crystal & space group & system & experimental value & method & remark & E$_{vac}$ − E$_{F}$ [eV] \\
\hline
(110)-oriented intermetallic ScZrRuIn surface & P4mm & thickness t = 4.5 Å & - & HISS & doubtful & 4.00 \\
(110)-oriented Pt surface & I4/mmm & thickness t = 21.3 Å & Pt (Fm-3m): work function = 5.4 eV ((110) face) & LDA & - & 5.96 \\
(110)-oriented intermetallic V$_{4}$MoMn$_{5}$ surface & P4/mmm & thickness t = 6.0 Å & - & PBEsol & doubtful & 4.82 \\
(11$\bar{2}$0)-oriented CrNbCN surface & R3m & thickness t = 4.6 Å & - & PBEsol & - & 4.21 \\